Calculated properties

According to r2SCAN meta-GGA, rhombohedral Ga<sub>3</sub>Al<sub>3</sub>B<sub>2</sub>As<sub>8</sub> (R3m, #160) has a volume per atom of 20.6 Å³/atom.

According to HSE06 hybrid DFT, InAl2P3 (P3m1) (-0.5% biaxial strain in the (0001) plane) has a calculated lowest direct band-gap energy E<sub>dir</sub> of 2.775 eV.

According to EV93, cubic TaCu<sub>3</sub> (Pm-3m, #221) (on the lattice of VCu3) has a calculated band gap of 0.00 eV.

At the RS-DDH level, rhombohedral Sr<sub>3</sub>Sc<sub>4</sub>O<sub>9</sub> (R3, #146) shows a calculated lowest direct band-gap energy E<sub>dir</sub> of 5.820 eV.

According to SCAN, orthorhombic Na<sub>2</sub>HgCl<sub>4</sub> (sodium tetrachloromercurate) (Cmmm, #65) has a heat of formation of -1.50 eV/atom.

According to DFT (PBEsol), tetragonal AgIn<sub>2</sub>BiS<sub>2</sub> (I-4m2, #119) has a volume per atom of 28.1 Å³/atom.

At the SevenNet-0+D3(BJ) (machine-learned potential) level, monoclinic InAl<sub>3</sub>Ga<sub>3</sub>P<sub>4</sub>Sb<sub>3</sub> (Cm, #8) (+3% biaxial strain in the (001) plane, other dimensions held) shows a strain energy per atom of 17.71 meV atom⁻¹ and an average in-plane stress (tensile positive) of 3.653 GPa.

At the SG4 level, SrCaNCl (P-3m1) (remark: without LO-TO splitting) shows a highest-frequency Γ mode without LO–TO splitting of 475 cm^-1.

At the DFT (PBEsol) level, rhombohedral Sn<sub>5</sub>S<sub>2</sub>Se<sub>2</sub>Te (R3m, #160) shows a volume per atom of 26.1 Å³/atom.

According to optB88-vdW, tetragonal Lu<sub>2</sub>Pd<sub>2</sub>PBiO<sub>2</sub> (P4mm, #99) (on the lattice of La2Pd2PBiO2) has a calculated band gap of 0.00 eV.

According to r2SCAN meta-GGA, tetragonal In<sub>4</sub>GaSb<sub>5</sub> (I-4, #82) has a unit cell dimension a of 10.23 Å, a cell length c of 6.473 Å, a D<sub>calc</sub> of 5.583 g/cm³ and an average nearest-neighbor distance ⟨d<sub>NN</sub>⟩ of 2.750 Å.

According to WC, Ta6Cd3Ag (Amm2) has a volume per atom of 18.3 Å³/atom.

According to sX-LDA, YSc2InN4 (Cmmm) has a calculated lowest direct band-gap energy E<sub>dir</sub> of 1.576 eV.

According to HSE06 hybrid DFT, orthorhombic GaAl<sub>3</sub>N<sub>2</sub>Bi<sub>2</sub> (Cmm2, #35) (remark: without LO-TO splitting) has a highest-frequency Γ mode without LO–TO splitting of 755 cm^-1.

According to r2SCAN meta-GGA, tetragonal YZrInGa (P4mm, #99) has a ρλ along the c-axis of 22.66 10⁻¹⁶ Ω m².

According to HSE06 hybrid DFT, rhombohedral Nb<sub>2</sub>CSb (R-3m, #166) has a calculated band gap of 0.00 eV.

At the r2SCAN meta-GGA level, Sn7C (Pmm2) (+0.75% uniaxial strain along [001]) shows a volume per atom of 29.7 Å³/atom.

According to r2SCAN meta-GGA, rutile vanadium dioxide (P4<sub>2</sub>/mnm, #136) (+2% uniaxial strain along [110], other dimensions held) has a minimum optical phonon frequency ω<sub>min</sub> at the Γ point (imaginary modes negative) of -287.9 cm^-1.

When unstrained Ca3WO6 (P21/c) is measured, the band gap is 3.6 eV (powder, diffuse reflectance). At the N12-SX level, monoclinic Ca<sub>3</sub>WO<sub>6</sub> (tricalcium tungstate) (C2/m, #12) (-1.5% uniaxial strain along [100]) shows a calculated band gap of 4.83 eV.

According to DFT (PBEsol), trigonal Sn<sub>5</sub>MgS<sub>4</sub>Te<sub>2</sub> (P3m1, #156) (remark: doubtful) has a cell length c of 20.54 Å.

At the HSE06 hybrid DFT level, tetragonal Zn<sub>2</sub>SnPbSb<sub>4</sub> (I-4, #82) shows a volume per atom of 32.4 Å³/atom.

According to HSE06 hybrid DFT, tetragonal Ta<sub>2</sub>RhRu (P4/mmm, #123) (on the lattice of Ta2RhCo) has a mean density of states in a window of roughly ±0.2 eV centred on E<sub>F</sub> of 0.690 states/eV per atom and a mean carrier speed at the Fermi energy of 5.194 10⁵ m/s.

According to HISS, CaRuN (P42/mmc) has a calculated band gap of 0.00 eV.

According to PET-OMAD-S (machine-learned potential), tetragonal Be<sub>2</sub>CdZnTe<sub>4</sub> (I-4, #82) has an elastic stiffness c44 of 33.25 GPa, a Voigt-Reuss-Hill Poisson ratio ν<sub>VRH</sub> of 0.287, an isotropic aggregate V<sub>P</sub> of 3.870 km s⁻¹, a polycrystalline transverse sound velocity of 2.116 km s⁻¹ and an elastic-constant Debye temperature T<sub>D</sub> of 236.7 K.

According to r2SCAN meta-GGA, tetragonal Ir<sub>4</sub>CuAl<sub>3</sub> (P4/mmm, #123) has a heat of formation of -0.76 eV/atom.

At the r2SCAN meta-GGA level, orthorhombic Fe<sub>6</sub>Co<sub>3</sub>Ni (Amm2, #38) shows a mean density of states in a window of roughly ±0.4 eV centred on E<sub>F</sub> of 0.627 states/eV per atom, a spin polarization near the Fermi level of -58.10 %, a G<sub>H</sub> of 91.88 GPa, a Young's modulus (Voigt–Reuss–Hill average) of 238.0 GPa, a highest zone-center phonon frequency of the computed cell of 323.6 cm^-1 and a maximum local spin moment of 2.929 μB.

According to r2SCAN meta-GGA, hexagonal Nb<sub>4</sub>AuSiC<sub>2</sub> (P-6m2, #187) has a phonon contribution to the basal-plane electrical resistivity at 300 K of 49.92 μΩ·cm, a c-axis ρ<sub>e</sub>-ph at 300 K of 85.33 μΩ·cm, an electron-phonon coupling parameter of 0.614 and an average distance an electron travels between collisions at 300 K of 3.969 nm.

At the PBEsol on HSE06 bands with spin–orbit coupling level, trigonal Al<sub>2</sub>PSb (P3m1, #156) (at 2 GPa) shows an isotropic average of the electron mobility at T = 300 K of 1598 cm²/Vs, a mobility of electrons within the basal plane at T = 300 K of 1815 cm²/Vs, an electron mobility μ<sub>e</sub> in the c direction at 300 K of 1166 cm²/Vs, a 300 K hole mobility μ<sub>p</sub>, avg. over crystal directions of 588.8 cm²/Vs, a μ<sub>h</sub>,ab (300 K) of 816.0 cm²/Vs and a hole mobility parallel to c at T = 300 K of 134.4 cm²/Vs.

At the DFT (PBEsol) level, hexagonal Ca<sub>4</sub>Nb<sub>2</sub>Se<sub>9</sub> (P6<sub>3</sub>/m, #176) shows a minimum optical phonon frequency ω<sub>min</sub> at the Γ point (imaginary modes negative) of -89.66 cm^-1.

According to MACE-MPA-0 (machine-learned potential), rhombohedral Sr<sub>5</sub>Al (R32, #155) has a heat of formation of 0.13 eV/atom.

According to vdW-DF-C09, rhombohedral NiSnF<sub>6</sub> (R-3, #148) (-3% uniaxial strain along [0001], other dimensions held) (remark: doubtful: it relaxed to a cell whose proportions differ from the given one's by over 8%; without LO-TO splitting) has a highest-frequency Γ mode without LO–TO splitting of 544 cm^-1.

At the DFT (PBEsol) level, monoclinic MoZr<sub>2</sub>N (C2/m, #12) shows a mean density of states in a window of roughly ±0.4 eV centred on E<sub>F</sub> of 0.728 states/eV per atom.